Computed values

With HSE06@PBE, we obtain for a sheet of In2TeSe [Cm] (2 layers) a computed min. direct gap of 1.552 eV.

With PW91, we obtain for the (110) surface plane of IrInBi [F-43m] (4.6 Å film) (remark: doubtful: it includes the strain energy of another functional's geometry) a surface energy σ of 0.71 J m-2.

Calculations on IrRuSe4 [P2_1/c] with PBEsol yield a mean interatomic distance between ruthenium and its 6 nearest neighbouring atoms of 2.451 Å and a mean interatomic distance between iridium and its 6 nearest neighbouring atoms of 2.481 Å.

Calculations on Cs2H4AsPO8 [Pm] with r²SCAN (remark: doubtful: the cell and its end members may not have kept one structure) yield an energy of mixing ΔE_mix (reference states: CsH2PO4 and CsH2AsO4, both in space group P21/m) of 1.870 meV per atom.

Calculations on DyFe2Ge2 [I4/mmm] with PBE yield an average volume per atom of 16.2 Å3/atom. When it is measured, the volume is 16.36 Å³/atom (diffraction).

With WC, we obtain for the (100) surface plane of TiPdSi2 [Pmn2_1] (7.8 Å film) a mean density of states in a window of roughly ±0.2 eV centred on EF of 0.557 states/eV per atom.

Calculations on a sheet of MgSn2O3 [Cmc2_1] (1 layer) with SevenNet-l3i5+D3(BJ) (machine-learned potential) yield a cleaving energy of 0.36 J m-2.

Calculations on neutral Cd_Zn in CdZnSeTe [R3m] (28-atom cell, from the pure elements) with PET-OMat-S+D3(BJ) (machine-learned potential) yield a formation energy of 0.18 eV.

Calculations on the (010) surface plane of Mg3ZnO4 [C2/m] (7.5 Å film) with PBEsol yield an IP of 4.64 eV.

With PBE, we obtain for the (11-20) surface plane of HfGa [P-6m2] (7.8 Å film) a work function of 3.18 eV.

With LDA, we obtain for the (010) surface plane of calcium zirconium sulfide (CaZrS3) [Pnma] (3.7 Å film) an electron affinity (EA) of 4.35 eV.

With LDA, we obtain for RuSi2 [Fm-3m] a unit cell dimension a of 5.595 Å, a density ρ of 5.963 g cm⁻³, an avg. NN distance rNN of 2.423 Å and a mean interatomic distance between ruthenium and its 8 nearest neighbouring atoms of 2.423 Å.